rhombohedral ordered PbS0.5Se0.5 (R-3m, no. 166)
functional: HSE06
calculated electronic band gap: 0.92 eV
measured: PbS0.5Se0.5 (alloy, Fm-3m): band gap 0.33 eV (300 K)

CrOCl, nanosheet, strained +1.6% along both in-plane axes
functional: LDA (VWN)
maximum site-projected spin moment: 2.608 μB